| compound | symmetry | theory | ΔEf [eV atom⁻¹] | experiment |
|---|---|---|---|---|
| CsO3Cl | R3m, rhombohedral | PBE+D3(BJ) | -0.83 | formation enthalpy -94.6 kcal/mol (298 K) |
| strontium nitride hydride | R-3m, rhombohedral | PET-OMAD-S (machine-learned potential) | -0.71 | - |
| WMoN2 | Imm2, orthorhombic | PET-MAD-S 1.6 (machine-learned potential) | -0.31 | - |
| RuIrGeSi | P4mm, tetragonal | r2SCAN | -0.27 | - |
| CsCl-type TiRu | - | r2SCAN | -0.85 | formation enthalpy -154 kJ/mol, or -0.798 eV per atom (by calorimetry) |
| ScGaN2 | P3m1, trigonal | PBEsol | -1.14 | - |
| Ti2CN | R3m, rhombohedral | PBE | -0.91 | - |
| ScC2 | P6/mmm | PBE | 0.35 | - |
| ZrNbC | R3m | SevenNet-l3i5 (machine-learned potential) | -0.56 | - |
| AgCuTi | P3m1, trigonal | PBEsol | 0.10 | - |
| HfSiS4 | I4_1/amd, tetragonal | r2SCAN | -1.17 | - |
| titanium diantimonide | I4/mcm, tetragonal | PBEsol | -0.47 | - |